We ran r2SCAN+D3(BJ) on the point defect V_Se× (site 2 of 5) in HfPt4Se10 (hafnium platinum selenide) (space group P-3m1) (supercell size: 45 atoms) and found that its density of states within about 0.4 eV of the Fermi level is 0.199 states/eV per atom.
When the Co-Cu-Al compound Co3CuAl2 (space group P3m1) is calculated with EAM (force field) (remark: doubtful: it relaxed to a cell whose proportions differ from the given one's by over 8%), the shear modulus (Hill average) is 35.02 GPa, the Young's modulus (Hill average) is 92.90 GPa, the elastic constant C11 is 147.2 GPa, the elastic constant C12 is 64.56 GPa, the elastic constant C13 is 51.89 GPa and the elastic constant C33 is 172.3 GPa.
We ran mBJ on Hf3ZrPt4Al2Bi2 (space group C2) and found that its calculated band gap is 1.0 eV.
We ran PBEsol on the point defect V_Ta× (next to 4 Fe, 4 Nb and 6 Ta) in Ta-Nb-Fe compound Ta3Nb2Fe (space group Cmmm) (supercell size: 24 atoms) and found that its density of states within about 0.4 eV of the Fermi level is 1.027 states/eV per atom, its net spin moment of the cell is 0.000 μB and its largest spin moment on one atom is 0.000 μB.
We ran PBEsol on the Ta-Nb compound Ta6Nb5 (space group C2/m) and found that its volume is 18 Å³ per atom.
When the (100) AuAsTe surface (space group C2/m) (t_film = 17.7 Å) is calculated with r2SCAN+rVV10, the calculated band gap is 0.0 eV.
When the (0001) face of Cr-Ru compound CrRu3 (space group P63/mmc) (t_film = 10.6 Å) is calculated with MACE-MPA-0 (machine-learned potential), the surface energy is 2.3 J/m².
We ran PBEsol on BaBiCuS3 (barium bismuth copper sulfide) (space group Cmcm) and found that its volume is 23 Å³ per atom.
When the (11-20) InAl3BAs5 surface (space group R3m) (t_film = 5.9 Å) is calculated with HSE06, the ionization potential is 5.0 eV.
When HfZrGa2 (space group I-4m2) is calculated with MACE-MPA-0 (machine-learned potential), the shear modulus (Hill average) is 61.55 GPa, the Young's modulus (Hill average) is 154.5 GPa, the elastic constant C11 is 161.7 GPa, the elastic constant C12 is 90.09 GPa, the elastic constant C13 is 57.83 GPa and the elastic constant C33 is 214.0 GPa.
When the Au-Cu-Ag-Sn compound Au6CuAgSn6 (space group R3) is calculated with r2SCAN+SOC, the density of states within about 0.4 eV of the Fermi level is 0.336 states/eV per atom and the energy of mixing from Au3AgSn3 and Au3CuSn3 in the R-3 structure is 1.043 meV/atom.
We ran PBEsol on the (110) face of Mn-Fe-Ni-Ga compound MnFeNiGa (space group F-43m) (t_film = 8.0 Å) (remark: doubtful) and found that its density of states within about 0.2 eV of the Fermi level is 0.869 states/eV per atom, its spin polarisation near the Fermi level is 41.29 % and its largest spin moment on one atom is 3.134 μB.
We ran PBEsol on the point defect V_S× (site 6 of 7) in MgCd2Zn4S7 (magnesium cadmium zinc sulfide) (space group Cm) (28-atom supercell, referenced to the pure elements) and found that its formation energy is 2.9 eV.
We ran r²SCAN on the point defect V_Eu× in orthorhombic EuI2 (space group Pbca) (supercell size: 24 atoms) and found that its net spin moment of the cell is 47 μB and its largest spin moment on one atom is 6.818 μB.
We ran r²SCAN on the (101) surface of Sr2YCu3O6 (space group P4/mmm) (7.1 Å film) and found that its density of states within about 0.2 eV of the Fermi level is 0.373 states/eV per atom.
When the (010) face of Ag-Cu-Au-Sn compound AgCu2AuSn2 (space group Cmcm) (t_film = 6.3 Å) is calculated with PBEsol, the calculated band gap is 0.0 eV.
We ran LDA on La4GeTe3 (space group Cmmm) and found that its density of states within about 0.4 eV of the Fermi level is 0.421 states/eV per atom.
When the (100) surface of In4GaP2As3 (space group C2) (18.7 Å film) is calculated with MS-PBEl, the electron affinity is 3.5 eV.
We ran DD-r2SCANH on Al7PSb6 (space group I-4m2) and found that its calculated widest gap near the Fermi level is 1.556 eV and its calculated gap between filled and empty levels is 1.556 eV.
When Si substituting for P in monazite-type BiPO4 (space group P21/c) (12.5% Si) is calculated with PBEsol (remark: doubtful: the cells may be in different spin or electronic states, so their differences needn't come from the stated change), the calculated widest gap near the Fermi level is 3.818 eV. Experiment gives undoped BiPO4 (P21/c) a band gap of 4.49 eV (powder, diffuse reflectance).
When a (001) film of YbPdZn (about 8 Å thick) is calculated with PBEsol, the calculated band gap is 0.0 eV.
We ran r²SCAN on the point defect V_Ge× in ScZn2Ge (scandium zinc germanide) (space group P4/mmm) (supercell size: 32 atoms) and found that its mean outward shift of the defect site's first shell of neighbours is -0.040 Å and its largest shift of a host atom is 0.075 Å.
When the point defect As_Ge× in Y6Ge2As3Se (space group P-1) (supercell size: 36 atoms) is calculated with r²SCAN, the mean outward shift of the defect site's first shell of neighbours is -0.007 Å and the largest shift of a host atom is 0.028 Å.
We ran HSE06 on the (010) face of Pt-Ni-Cu compound PtNi2Cu3 (space group Cm) (t_film = 7.8 Å) and found that its calculated band gap is 0.0 eV.
When the point defect V_O× (site 2 of 3) in Sr3CaFe4O12 (strontium calcium iron oxide) (space group P4/mmm) (supercell size: 40 atoms) is calculated with HSE06, the density of states within about 0.4 eV of the Fermi level is 0.059 states/eV per atom, the spin polarisation near the Fermi level is 99.90 % and the largest spin moment on one atom is 3.868 μB.
When Pt4S5Te3 (space group Pm) is calculated with r2SCAN+D3(BJ)-ATM+SOC (remark: doubtful: it includes the strain energy of another functional's geometry), the formation energy is -0.4 eV per atom.
We ran HSE06 on a vanadium dopant on a Sb site (3-fold site) in orthorhombic Sb2S3 (dopant: V, 12.5%) and found that its calculated widest gap near the Fermi level is 1.454 eV, its calculated gap between filled and empty levels is 1.454 eV, its net spin moment of the cell is 2 μB and its largest spin moment on one atom is 1.890 μB. Measurements on undoped Sb2S3 (orthorhombic, Pnma) find a band gap of 1.7 eV (300 K).
When the Co-Ga compound CoGa2 (space group Cmcm) is calculated with vdW-DF, the calculated band gap is 0.0 eV.
When the (0001) face of Mn-Fe-Ni compound MnFe2Ni2 (space group R-3m) (t_film = 4.0 Å) is calculated with HSE06 (remark: doubtful: the cells may be in different spin or electronic states, so their differences needn't come from the stated change), the work function is 3.4 eV.
We ran HSE06 on LiNbO3-type ZnSnO3 and found that its calculated band gap is 3.1 eV. When ZnSnO3 (R3c) is measured, the band gap is 3.4 eV.
We ran PBEsol on TiAlO3 (space group Pnma) and found that its net magnetic moment is 0.2 μB per atom.
When the (110) surface of NbMo8 (space group I4/mmm) (13.3 Å film) is calculated with r²SCAN, the density of states within about 0.2 eV of the Fermi level is 0.679 states/eV per atom.